At the PBE+D3(BJ) level, SnSeTe in P$\bar{3}$m1 shows a V/N of 28.1 Å^3/atom.

At the PBEsol level, CdHgTe$_2$ in P3m1 shows a V/N of 34.5 Å^3/atom.

At the PBE level, pyrite-type PtSb2 in Pa-3 shows a V/N of 23.4 Å^3/atom. Experiment gives it a volume of 22.28 Å³/atom (diffraction).

At the vdW-DF-cx level, MgZnSSe in R3m shows a V/N of 23.3 Å^3/atom.

At the PBEsol level, LiMnF$_3$ in Pm$\bar{3}$m shows a V/N of 13.7 Å^3/atom.

At the PBE level, SnBi$_2$Te$_4$ in I$\bar{4}$m2 (+0.5% uniaxial strain along [001]) shows a V/N of 36.1 Å^3/atom.

At the PET-MAD-S 1.6 (machine-learned potential) level, AgBeN in P2$_1$/c shows a V/N of 11.6 Å^3/atom.

According to GFN1-xTB (tight binding), W$_3$MoS$_8$ in P$\bar{6}$m2 (-1.5% biaxial strain in the (0001) plane) has a V/N of 16.7 Å^3/atom.

At the PBEsol+D3 level, ilmenite cadmium metastannate (-0.5% biaxial strain in the (0001) plane) shows a V/N of 13.0 Å^3/atom.

At the r2SCAN level, ThAl$_2$C in R$\bar{3}$m shows a V/N of 19.6 Å^3/atom.

According to PBE, Sr$_2$TiPbO$_6$ in P4/mmm (at 3 GPa) has a V/N of 13.7 Å^3/atom.

According to PBE, Na$_2$ZnMnO$_4$ in P$\bar{6}$m2 has a V/N of 13.2 Å^3/atom.

According to PET-MAD-S 1.6 (machine-learned potential), rock-salt vanadium carbide in Fm$\bar{3}$m (at 15 GPa) has a V/N of 8.4 Å^3/atom. As measured, VC (Fm-3m) at ambient pressure has a volume of 9.14 Å³/atom (diffraction).

At the PET-OMAD-S (machine-learned potential) level, InGaN$_2$ in I$\bar{4}$2d shows a V/N of 13.3 Å^3/atom.

At the Stillinger-Weber (force field) level, Zn$_2$Hg$_2$S$_3$Se in Pmm2 (+1.6% uniaxial strain along [100]) shows a V/N of 23.3 Å^3/atom.

According to r2SCAN, rock-salt RbCl in Fm-3m has a V/N of 36.1 Å^3/atom. Experiment gives it a volume of 35.60 Å³/atom (diffraction).

At the MACE-MPA-0 (machine-learned potential) level, Sr$_3$Ti$_2$HfO$_9$ in P4/mmm shows a V/N of 12.9 Å^3/atom.

According to MACE-MPA-0 (machine-learned potential), Ca2Cd6SiGe in P4mm has a V/N of 24.6 Å^3/atom.

At the MACE-MPA-0 (machine-learned potential) level, Zn2SSe in R-3m shows a V/N of 17.9 Å^3/atom.

At the PET-OMAD-S (machine-learned potential) level, ZrNb$_7$N$_8$ in C2/m (-1% biaxial strain in the (010) plane) shows a V/N of 10.6 Å^3/atom.

According to revPBE, titanium dioxide-II has a V/N of 10.7 Å^3/atom. Experimentally, TiO2 (P42/mnm) has a volume of 10.41 Å³/atom (diffraction).

At the r2SCAN level, SrC$_2$N$_2$Se$_2$ in C2/c shows a V/N of 20.9 Å^3/atom.

According to GFN1-xTB (tight binding), AlB$_5$P$_6$ in Amm2 (at 1.5 GPa) has a V/N of 16.4 Å^3/atom.

According to rSCAN, Mg$_4$Ag$_3$Au in Im$\bar{3}$m (-2.25% biaxial strain in the (001) plane) has a V/N of 17.6 Å^3/atom.